Formula & Space group & Case & Method & Remark & Result & expt. \\
\hline
Zr2Sr3O7 & I4/mmm, #139 & - & r²SCANh & without LO-TO splitting & ω_max(Γ) 734 cm^-1 & - \\
AlInAg2Se2S2 & C2, #5 & - & r2SCAN & - & D_calc 4.91 g/cm3; energy relative to competing phases 37 meV/atom; cohesive energy 3.52 eV atom⁻¹ & - \\
Rh2BeO4 & Pnma, #62 & temperature: 300, mass of: Rh, mass: 27.0 & Boltzmann equation in r²SCAN, with Rh's mass set to 27 & - & average lattice thermal conductivity at 300 K (BTE, r2SCAN) with the atomic mass of one element changed 86.38 W/m-K; largest eigenvalue of κ_lat (r2SCAN, phonon BTE, T = 300 K, one element's mass altered) 91.49 W/m-K; κ_lat along the lowest-conductivity axis (T = 300 K, BTE, r²SCAN, mass of one atomic species changed) 80.76 W/m-K; lattice thermal conductivity anisotropy κ_max/κ_min at 300 K with one element's mass changed (BTE, r2SCAN) 1.13; mean phonon thermal conductivity of the isotopically pure crystal at 300 K from the Boltzmann transport equation in r2SCAN, with the mass of one element altered 87.02 W/m-K; mean relative phonon linewidth at 300 K (BTE, r2SCAN, one element's mass changed) 0.20 % & - \\
Cd2GeO4 & Pnma & - & HSE06 & - & V/N 17 Å^3/atom & - \\
Zn2GeSe4 & I-42m & - & HSE06 & - & κL along the highest-κL direction (BTE, HSE06, 300 K) 9.03 W/m-K; increase in lattice thermal conductivity on isotopic purification at 300 K (HSE06) 2.78 % & - \\
Ga2InP3 & Cc, #9 & - & r²SCAN+rVV10 & - & κL along a at 300 K (BTE, r2SCAN) 41.19 W/m-K; component of the lattice thermal conductivity tensor along b at 300 K (DFT-r2SCAN, BTE) 36.93 W/m-K; c-axis lattice thermal conductivity at 300 K from the Boltzmann transport equation with r2SCAN 36.49 W/m-K; Λ at κ_cum/κL = 0.5 (r2SCAN phonon BTE, 300 K) 454.9 nm; lattice contribution to the thermal conductivity at 300 K (directional average, single isotope per element, r2SCAN + BTE) 39.50 W/m-K; four-phonon contribution to the total scattering rate of heat-carrying phonons at 300 K (BTE, r2SCAN) 17.8 % & - \\
B19 IrW & - & - & r2SCAN & - & shear modulus of elasticity 197 GPa; modulus of elasticity in tension 499 GPa & - \\
Hf5Ga2N3 & R-3m, #166 & - & r2SCAN & - & ΔHf -1.3 eV atom⁻¹ & - \\
Pb2Pd & I4/mcm, #140 & - & r²SCAN+rVV10 & - & theoretical energy gap 0.0 eV & band gap = 0 eV (a metal, no gap) \\
In2IrRh (110) & Fm-3m, #225 & - & r2SCAN & - & surface energy per unit area 1.2 J m-2 & - \\
Cd2MgSe3 & Imm2, #44 & - & r²SCAN+rVV10 & - & κL along a at 300 K (BTE, r2SCAN) 5.58 W/m-K; component of the lattice thermal conductivity tensor along b at 300 K (DFT-r2SCAN, BTE) 4.21 W/m-K; c-axis lattice thermal conductivity at 300 K from the Boltzmann transport equation with r2SCAN 4.92 W/m-K; Λ at κ_cum/κL = 0.5 (r2SCAN phonon BTE, 300 K) 115.9 nm; lattice contribution to the thermal conductivity at 300 K (directional average, single isotope per element, r2SCAN + BTE) 5.00 W/m-K; four-phonon contribution to the total scattering rate of heat-carrying phonons at 300 K (BTE, r2SCAN) 21.8 % & - \\
Al3Ca3N5 (-111) & P-1, #2 & - & r2SCAN & - & surface energy per unit area 1.4 J m-2 & - \\